Ni2LaP2 [I4/mmm] by HSEsol => cell volume per atom 14.7 A^3/atom [expt.: volume 15.47 Å³/atom (diffraction)]
Pd4InGaAl4 [C2/m], at 3 GPa by HSE06 => cell volume per atom 16.4 A^3/atom
Nb2CN [P3m1] by PET-OMat-S (machine-learned potential) => cell volume per atom 14.0 A^3/atom
Sc2PBi [P63/mmc], ε_biax = +1.5% in the (11-20) plane by LDA (remark: doubtful: it relaxed to a cell whose proportions differ from the given one's by over 8%) => cell volume per atom 21.4 A^3/atom
Ba4MgSe5 [R-3m] by PET-OMAD-S+D3(BJ) (machine-learned potential) => cell volume per atom 30.6 A^3/atom
Ag2GaAlSe4 [I-42m] by PET-OMAD-S+D3(BJ) (machine-learned potential) => cell volume per atom 23.4 A^3/atom
SnHgCu2Se2Te2 [Fmm2], -1% [010] uniaxial strain by optB88-vdW => cell volume per atom 29.0 A^3/atom
RuLaGeSi2 [Fmm2] by HISS => cell volume per atom 18.3 A^3/atom